compound	space group	system	method	calculated minimum direct band gap [eV]	measured
TaYO4	Cmmm, no. 65	pressurized to 7.5 GPa	GW (G0W0 from PBE)	4.292	TaYO4 (C2/c) at ambient pressure: band gap 5.0 eV (transmittance)